DFT (PBE) gives hexagonal trinickel nitride a lattice constant a of 4.608 Å, a lattice constant c of 4.306 Å, a density of 7.973 g/cm³, a mean distance to the nearest neighbour of 1.881 Å, a shortest distance from N to its first shell of neighbours of 1.881 Å and a longest distance from N to its first shell of neighbours of 1.881 Å. In the lab, Ni3N (P6322) shows a = 4.622, c = 4.306 Å. In the lab, Ni3N (hexagonal, P6322) shows a density of 7.66 g/cm³.

DFT (PBE) predicts that Ag6GaBi (Pmm2) has a lattice constant a of 3.164 Å, a lattice constant b of 9.642 Å, a lattice constant c of 5.199 Å, a density of 9.694 g/cm³, a mean distance to the nearest neighbour of 2.925 Å and a shortest distance from Ga to its first shell of neighbours of 3.029 Å.

rev-vdW-DF2 gives SnZnS2 (P-6m2) a lattice constant a of 3.835 Å, a lattice constant c of 17.18 Å, a density of 3.769 g/cm³, a mean distance to the nearest neighbour of 2.439 Å, a shortest distance from S to its first shell of neighbours of 2.240 Å and a longest distance from S to its first shell of neighbours of 2.800 Å.

DFT (PBE) gives Ga₂InPAs₂ (#156) (uniaxial strain ∥ [11̄00]: -1.2%) a lattice constant a of 4.074 Å, a lattice constant c of 10.14 Å, a density of 4.916 g/cm³, a mean distance to the nearest neighbour of 2.467 Å, a shortest distance from P to its first shell of neighbours of 2.391 Å and a longest distance from P to its first shell of neighbours of 2.476 Å.

DFT (PBEsol) predicts that Sn₂CuCoNb₂ (#156) (uniaxial strain ∥ [11̄00]: +4.5%) has a lattice constant a of 4.492 Å, a lattice constant c of 5.712 Å, a density of 9.295 g/cm³, a mean distance to the nearest neighbour of 2.645 Å, a shortest distance from Cu to its first shell of neighbours of 2.543 Å and a longest distance from Cu to its first shell of neighbours of 2.896 Å.

DFT (PBEsol) gives hexagonal gadolinium sesquioxide (#164) a lattice constant a of 3.706 Å, a lattice constant c of 5.836 Å, a density of 8.673 g/cm³, a mean distance to the nearest neighbour of 2.299 Å, a shortest distance from Gd to its first shell of neighbours of 2.229 Å and a longest distance from Gd to its first shell of neighbours of 2.581 Å. Experiment gives Gd2O3 (body-centred cubic, Ia-3) a density of 7.407 g/cm³ (288 K).

DFT (PBE) gives orthorhombic chromium monoarsenide a lattice constant a of 5.675 Å, a lattice constant b of 3.577 Å, a lattice constant c of 6.277 Å, a density of 6.617 g/cm³, a mean distance to the nearest neighbour of 2.477 Å and a shortest distance from As to its first shell of neighbours of 2.477 Å. Experimentally, it has a = 5.652, b = 3.469, c = 6.208 Å (powder X-ray diffraction, on the paper's own axes) and a density of 6.81 g/cm³ (B31 (MnP type)).

PBE+U predicts that CuCrV3O10 (C2/m) has a lattice constant a of 20.54 Å, a lattice constant b of 3.629 Å, a lattice constant c of 10.04 Å and a β of the conventional cell of 95.40 °.

DFT (PBE) gives AlInPSb (#160) (uniaxial strain ∥ [112̄0]: -1%) a lattice constant a of 4.315 Å, a lattice constant c of 21.03 Å, a density of 4.355 g/cm³, a mean distance to the nearest neighbour of 2.506 Å, a shortest distance from In to its first shell of neighbours of 2.616 Å and a longest distance from In to its first shell of neighbours of 2.856 Å.

rev-vdW-DF2 gives orthorhombic palladium disulfide a lattice constant a of 5.511 Å, a lattice constant b of 5.588 Å, a lattice constant c of 7.384 Å, a density of 4.981 g/cm³ and a mean distance to the nearest neighbour of 2.183 Å. In the lab, it shows a = 5.46, b = 5.541, c = 7.531 Å (diffraction, on the paper's own axes) and a density of 4.91 g/cm³.

DFT (PBEsol) gives silicon diphosphate (#176) (+2% isotropic strain within the (0001) plane) a lattice constant a of 4.834 Å, a lattice constant c of 11.99 Å, a density of 2.766 g/cm³, a mean distance to the nearest neighbour of 1.552 Å, a shortest distance from O to its first shell of neighbours of 1.522 Å and a longest distance from O to its first shell of neighbours of 1.569 Å. As measured, unstrained SiP2O7 (AIII, monoclinic, P21/c) has a density of 3.046 g/cm³ (single crystal, X-ray density, X-ray diffraction).

DFT (PBE) predicts that Ru₂MoTi (#123) has a lattice constant a of 2.990 Å, a lattice constant c of 6.586 Å, a density of 9.760 g/cm³, a mean distance to the nearest neighbour of 2.647 Å, a shortest distance from Mo to its first shell of neighbours of 2.748 Å and a longest distance from Mo to its first shell of neighbours of 3.293 Å.

rev-vdW-DF2 gives AsAl₃B₂N₆ (#156) (at a pressure of 6 GPa) a lattice constant a of 2.890 Å, a lattice constant c of 15.25 Å, a density of 3.938 g/cm³, a mean distance to the nearest neighbour of 1.724 Å, a shortest distance from B to its first shell of neighbours of 1.508 Å and a longest distance from B to its first shell of neighbours of 1.723 Å.

r2SCAN meta-GGA gives Li₅NCl₂ (#166) (uniaxial strain ∥ [11̄00]: +1.5%) a lattice constant a of 3.660 Å, a lattice constant c of 28.50 Å, a density of 1.819 g/cm³, a mean distance to the nearest neighbour of 2.186 Å, a shortest distance from Cl to its first shell of neighbours of 2.509 Å and a longest distance from Cl to its first shell of neighbours of 2.591 Å.

DFT (PBE) gives Mn₂STe (#11) (uniaxial strain ∥ [001]: -1.6%) a lattice constant a of 6.690 Å, a lattice constant b of 3.835 Å, a lattice constant c of 6.616 Å, a density of 5.605 g/cm³, a mean distance to the nearest neighbour of 2.623 Å and a shortest distance from Mn to its first shell of neighbours of 2.554 Å.

PBE+U predicts that BiV₄O₁₀ (#12) has a lattice constant a of 20.86 Å, a lattice constant b of 3.773 Å, a lattice constant c of 9.837 Å and a β of the conventional cell of 98.50 °.

DFT (PBEsol) gives MnNbAs2 (P-3m1) (-2% biaxial strain in the (0001) plane) a lattice constant a of 3.345 Å, a lattice constant c of 6.402 Å, a density of 7.971 g/cm³, a mean distance to the nearest neighbour of 2.462 Å, a shortest distance from Mn to its first shell of neighbours of 2.413 Å and a longest distance from Mn to its first shell of neighbours of 2.413 Å.

DFT (PBEsol) predicts that TiZrBa₂O₆ (#25) (at a pressure of 4 GPa) has a lattice constant a of 4.072 Å, a lattice constant b of 8.055 Å, a lattice constant c of 4.116 Å, a density of 6.270 g/cm³, a mean distance to the nearest neighbour of 2.129 Å and a shortest distance from Ti to its first shell of neighbours of 1.835 Å.

DFT (PBEsol) predicts that Cd₄TeSSe₂ (#156) (+3% isotropic strain within the (0001) plane) has a lattice constant a of 4.448 Å, a lattice constant c of 27.46 Å, a density of 5.415 g/cm³, a mean distance to the nearest neighbour of 2.633 Å, a shortest distance from Cd to its first shell of neighbours of 2.531 Å and a longest distance from Cd to its first shell of neighbours of 2.816 Å.

PBE+D3(BJ) gives ZnSe (P4/nmm) (+1.5% biaxial strain in the (001) plane) a lattice constant a of 4.133 Å, a lattice constant c of 5.066 Å, a density of 5.538 g/cm³, a mean distance to the nearest neighbour of 2.526 Å, a shortest distance from Zn to its first shell of neighbours of 2.526 Å and a longest distance from Zn to its first shell of neighbours of 2.526 Å. In experiments on unstrained ZnSe (F-43m), the density is 5.26 g/cm³ (300 K).

DFT (PBEsol) predicts that Sc2InAlN4 (Pmmm) (at 5 GPa) has a lattice constant a of 3.081 Å, a lattice constant b of 4.433 Å, a lattice constant c of 6.236 Å, a density of 5.609 g/cm³ and a mean distance to the nearest neighbour of 2.138 Å.

PBE+D3(BJ) gives AlB₃As₄ (#25) (at a pressure of 1 GPa) a lattice constant a of 3.507 Å, a lattice constant b of 6.704 Å, a lattice constant c of 6.250 Å, a density of 4.058 g/cm³, a mean distance to the nearest neighbour of 2.007 Å and a mean distance from the As site to its first shell of neighbours of 2.008 Å.

DFT (PBE) predicts that Mn2Ti4Si2Ge3 (Ibam) has a lattice constant a of 7.524 Å, a lattice constant b of 17.55 Å and a lattice constant c of 5.177 Å.

DFT (PBE) gives CoFe₂MnB₂ (#8) (+0.8% isotropic strain within the (001) plane) a lattice constant a of 7.121 Å, a lattice constant b of 4.213 Å, a lattice constant c of 5.044 Å, a density of 7.654 g/cm³, a mean distance to the nearest neighbour of 2.137 Å and a shortest distance from B to its first shell of neighbours of 2.099 Å.